According to PET-OMAD-S (machine-learned potential), LaCaTeSe [P4/mmm, tetragonal] (1/1 SL) has a Hill shear modulus of 25.35 GPa, a VRH Young's modulus of 66.28 GPa, a second-order elastic constant C11 of 92.01 GPa, a second-order elastic constant C12 of 63.13 GPa, a second-order elastic constant C13 of 16.60 GPa and a second-order elastic constant C33 of 139.4 GPa. According to DFT (LDA), Al2Ni4IrRuC [P4mm, tetragonal] (1/1 SL) has a volume per atom of 11 Å³ per atom. According to HISS, V3Hf [P4/nmm, tetragonal] has a computed band gap of 0.0 eV. According to hybrid DFT (HSE06), CuBa2As [Fm-3m, cubic] has an E_f of -0.7 eV/atom. At the MS-PBEl level, Y3PTe2 [P-3m1, trigonal] (remark: doubtful: it includes the strain energy of another functional's geometry) shows an E_f of -1.5 eV/atom. According to DFT (r2SCAN), Ti4InPb [C2/m] (2 + 2 superlattice) has an electronic DOS in a window of about ±0.4 eV centered on the Fermi energy of 0.985 states/eV per atom. According to mBEEF, A15 Mo3Si [Pm-3n] has a computed band gap of 0.0 eV. When Mo3Si (Pm-3n) is measured, the band gap is 0 eV (a metal, no gap). At the DFT (r2SCAN) level, InScTe2 [P-6m2, hexagonal] (2/2 SL) shows an electronic DOS in a window of about ±0.4 eV centered on the Fermi energy of 0.281 states/eV per atom. According to DFT (r2SCAN), FeMn3Nb2Ta2 [Pmm2, orthorhombic] (2/2 SL) has an electronic DOS in a window of about ±0.4 eV centered on the Fermi energy of 0.487 states/eV per atom, a spin polarization around the Fermi energy of 34.87 % and a largest local magnetic moment (spin contribution) of 1.560 μ_B. At the DFT (LDA) level, SnMgPbTe3 [P3m1, trigonal] (remark: doubtful: it includes the strain energy of another functional's geometry) shows an E_f of -0.5 eV/atom. According to DFT (r2SCAN), Zr3Hf3CN [P3, trigonal] (1/1 SL) has an E_f of -0.8 eV/atom. At the DFT (PBEsol) level, Pt3Fe3NbTi [Pmm2, orthorhombic] (1/1 SL) shows a mean interatomic distance between titanium and its 12 nearest neighbouring atoms of 2.673 angstrom.